Simulation summary

Calculations on Ga-site Pb (PbGa) in tetragonal Ga1 In1 Li2 S4 (I$\bar{4}$) (1 out of 4) with RS-DDH yield a calculated maximum gap around the Fermi energy of 1.196 eV and a calculated energy gap between occupied and unoccupied states of 0.000 eV. Calculations on a neutral O vacancy (4-fold site) in Zr3PbO8 (I-42m) (24-atom cell) with PBEsol yield a calculated maximum gap around the Fermi energy of 1.956 eV and a calculated energy gap between occupied and unoccupied states of 1.956 eV. With r²SCANh, we obtain for Ag-site W (WAg) in delafossite silver indium oxide (1 out of 7) (remark: doubtful: the moment doesn't fit the electron count, so bands are partly filled on this k-mesh) a calculated maximum gap around the Fermi energy of 0.330 eV, a calculated energy gap between occupied and unoccupied states of 0.000 eV, a total spin moment m$_{s}$ of the cell of 1.25 μB and a maximum atom-resolved spin moment of 0.580 μB. As measured, AgInO2 (R-3m) has an optical gap of 2.1 eV (from a Tauc plot, at an unstated temperature, by diffuse reflectance, on a powder). With PBE0, we obtain for a neutral missing Se atom (VSe) (site 3 of 3) in orthorhombic Ag2 Fe1 Ge1 Se4 (Pmn2$_{1}$) (32-site supercell) a calculated maximum gap around the Fermi energy of 1.512 eV, a calculated energy gap between occupied and unoccupied states of 1.512 eV, a total spin moment m$_{s}$ of the cell of 0.000 μB and a maximum atom-resolved spin moment of 3.483 μB. With PBEsol, we obtain for Ta-site vanadium in β-trilithium tantalate (1 out of 4) a calculated maximum gap around the Fermi energy of 2.816 eV and a calculated energy gap between occupied and unoccupied states of 2.816 eV. Experiment gives undoped Li3TaO4 (C2/c) a smallest direct gap of 4.85 eV (diffuse reflectance). Calculations on indium monoantimonide with CAM-B3LYP yield a calculated maximum gap around the Fermi energy of 2.797 eV and a calculated energy gap between occupied and unoccupied states of 2.797 eV. In experiments on InSb (F-43m), the band gap is 0.18 eV (sphalerite, at Γ). With DD-r²SCANH, we obtain for monoclinic Al1 Ga2 In4 P7 (Cm) a calculated maximum gap around the Fermi energy of 2.140 eV and a calculated energy gap between occupied and unoccupied states of 2.140 eV. With HSE06, we obtain for a neutral missing Fe atom (VFe) (site 2 of 2) in triclinic Fe1 O5 P1 Zn1 (P$\bar{1}$) (32-site supercell) a calculated maximum gap around the Fermi energy of 1.792 eV, a calculated energy gap between occupied and unoccupied states of 1.792 eV, a total spin moment m$_{s}$ of the cell of 4 μB and a maximum atom-resolved spin moment of 3.487 μB. With HSE06, we obtain for Cu2MnGeS4 (Pmn21) a calculated maximum gap around the Fermi energy of 1.826 eV, a calculated energy gap between occupied and unoccupied states of 1.826 eV and a maximum atom-resolved spin moment of 4.445 μB. As measured, it has a band gap of 2.21 eV (orthorhombic wurtz-stannite, powder, diffuse reflectance UV-vis-NIR) and an ordered moment of 4.3 μB (for Mn, neutron diffraction). Calculations on a neutral missing O atom (VO) (site 1 of 4) in rhombohedral Al2 Hf3 O12 Sr3 (R3) (40-site supercell) with HISS yield a calculated maximum gap around the Fermi energy of 3.156 eV and a calculated energy gap between occupied and unoccupied states of 3.035 eV. Calculations on CdZn5S5Se (R3) with HSE06 yield a calculated maximum gap around the Fermi energy of 2.919 eV and a calculated energy gap between occupied and unoccupied states of 2.919 eV. With DD-PBE0, we obtain for trigonal dimagnesium silicate (P$\bar{3}$m1) a calculated maximum gap around the Fermi energy of 8.656 eV and a calculated energy gap between occupied and unoccupied states of 8.656 eV. In experiments on Mg2SiO4 (forsterite, Pnma), the band gap is 8.7 eV (300 K, normal-incidence specular reflectance). With revM06, we obtain for monoclinic strontium dialuminate (C2/c) a calculated maximum gap around the Fermi energy of 7.343 eV and a calculated energy gap between occupied and unoccupied states of 7.343 eV. As measured, SrAl4O7 (C2/c) has an optical gap of 5.11 eV (powder, doped with 15% Dy3+, combustion synthesis, UV absorption). Calculations on In-site Sr (SrIn) in chalcopyrite copper indium disulfide (1 out of 8) with r2SCAN yield a calculated maximum gap around the Fermi energy of 0.500 eV and a calculated energy gap between occupied and unoccupied states of 0.000 eV. Experimentally, undoped CuInS2 (I-42d) has a band gap of 1.5 eV (optical absorption and thermoreflectance). With HSE06, we obtain for Y-site Ti (TiY) in monoclinic O4 Sc1 Y1 (Cm) (Ti doping level: 25%) a calculated maximum gap around the Fermi energy of 1.436 eV, a calculated energy gap between occupied and unoccupied states of 0.000 eV, a total spin moment m$_{s}$ of the cell of 1 μB and a maximum atom-resolved spin moment of 0.220 μB. With DD-PBE0, we obtain for Te-site Sb (SbTe) in cubic F1 Rb3 Te1 (Pm$\bar{3}$m) (1 out of 7) a calculated maximum gap around the Fermi energy of 2.196 eV, a calculated energy gap between occupied and unoccupied states of 0.000 eV, a total spin moment m$_{s}$ of the cell of 1 μB and a maximum atom-resolved spin moment of 0.734 μB.